DFT results

| compound | symmetry | system | functional | remark | result | measured |
|---|---|---|---|---|---|---|
| rhombohedral IrLa2Te | R-3m, No. 166 | - | HSE03 | - | frequency of the lowest Γ-point optical mode (negative values denote imaginary frequencies) 75.29 cm^-1 | - |
| tetragonal phosphonium bromide (PH4Br) | P4/nmm, No. 129 | strained +4.5% in shear between [100] and [001] | HSE06+BSE | - | index of refraction at 589 nm (excitons included) 2.204 | - |
| Sc4Ru | I4/m | - | hybrid DFT (HSE06) | - | computed band gap 0.00 eV | - |
| monoclinic ordered Ni2Ga2Si0.5Ge0.5 | C2/m, No. 12 | - | DFT (r2SCAN) | - | atomic volume 13.3 Å³ per atom | - |
| monoclinic InNaK2Br4 | P2/m, No. 10 | - | hybrid DFT (HSE06) | - | computed minimum direct band gap 3.858 eV | - |
| orthorhombic Ir2EuBaGe6 | Amm2, No. 38 | - | DFT (PBEsol) | - | mass density 9.213 g/cm3; average distance from each atom to its closest neighbor 2.596 Å; unit-cell edge length a 6.317 Å; cell parameter along the b axis 6.283 Å; unit cell dimension c 10.08 Å; ⟨d⟩ from the Eu site to its 17 NNs 3.375 Å | - |
| cubic tellurium(VI) fluoride (TeF6) | Im-3m, No. 229 | at p = 8 GPa | CHGNet 0.3.0+D3(BJ) (machine-learned potential) | without LO-TO splitting | ω_max(Γ) 784 cm^-1 | - |
| tetragonal Ba2SeH2 | I4/mmm, No. 139 | - | WC | - | θD from the mean sound velocity 223.7 K | - |
| orthorhombic AuLaSrSTe2 | Cmcm, No. 63 | - | r2SCAN+rVV10 | doubtful | electron band mass 0.45 m0 | - |
| K2NiF4-type rubidium tetrafluorozincate | I4/mmm, No. 139 | - | HSE12 | without LO-TO splitting | ω_max(Γ) 353 cm^-1 | - |
| trigonal ordered CdSe0.5Te0.5 | P3m1, No. 156 | - | r2SCAN+D3(BJ) | doubtful | average ε∞ 6.999; direction-averaged n(0) 2.646 | - |
| orthorhombic Mg2PN3 | Cmc2_1, No. 36 | ε_biax = +1% in the (100) plane | MGGAC | - | computed band gap 4.62 eV | unstrained Mg2PN3 (Cmc21): band gap 5.0 eV (powder, diffuse reflectance) |